Simulation summary

Task: estimate the GGA-PBE result for rhombohedral ordered Mg0.5Zn0.5O (R3m, no. 160).
Answer: theoretical band-gap energy 1.4 eV
Experimentally, Mg0.5Zn0.5O (alloy, P63mc) has a band gap of 4.5 eV (film).

Q: What does PBEsol+D3 give for orthorhombic InAlAsBi (Pmm2, no. 25) (biaxially strained by -3% in the (100) plane, cell otherwise fixed)?
A: The theoretical band-gap energy is 0.0 eV.

Task: estimate the GFN1-xTB (tight binding) result for CuPt-ordered InP0.5As0.5.
Answer: ΔE relative to P3m1 -4.67 meV atom⁻¹

Q: What does GGA-PBEsol give for orthorhombic PbZrO3 (Amm2, no. 38)?
A: The hole eff. mass (directional harmonic avg.) is 0.577 m₀.

Q: What does GGA-PBEsol give for a free-standing 2D crystal of In2GaAl3S9?
A: The average distance from each atom to its closest neighbor is 2.362 Å, the thickness between the outermost atoms is 5.974 Å, the lattice parameter a is 6.239 Å and the avg. NN distance at the Al site (6 neighbors) is 2.488 Å.

Task: estimate the PBE0@PBE result for CdSn2ZnO4 (P4mm).
Answer: theoretical min. direct gap 2.436 eV

Task: estimate the PBE+D3(BJ) result for trigonal Bi2Te2ClI (P3m1, no. 156).
Answer: bulk modulus B_0 22 GPa

Q: What does TPSS give for trigonal Sn3S2Se4 (P3m1, no. 156) (remark: doubtful: it includes the strain energy of another functional's geometry)?
A: The formation energy per atom is -0.4 eV/atom.

Task: estimate the GGA-PBEsol result for antifluorite K2Se (+3% (001) biaxial strain).
Answer: total energy per atom referenced to zero strain 6.687 meV atom⁻¹ and average in-plane stress (σ_xx + σ_yy)/2 (tensile > 0) 0.968 GPa

Q: What does DFT-LDA give for defect chalcopyrite ZnGa2S4 (I-4)?
A: The hole eff. mass (directional harmonic avg.) is 0.390 m₀.

Q: What does GGA-PBEsol give for Ba2VNbO6 (P4/mmm) (-1.5% uniaxial strain along [001])?
A: The lattice parameter a is 4.032 Å, the c-axis lattice parameter is 7.907 Å, the crystallographic density D_x is 6.648 g/cm³, the average distance from each atom to its closest neighbor is 2.146 Å, the smallest first-neighbour distance of vanadium is 1.981 Å and the longest V bond length in the first coordination shell is 2.016 Å.

Q: What does HSE06@PBE give for Ge3Si3N8 (Pm) (-1% biaxial strain in the (100) plane)?
A: The theoretical band-gap energy is 5.0 eV.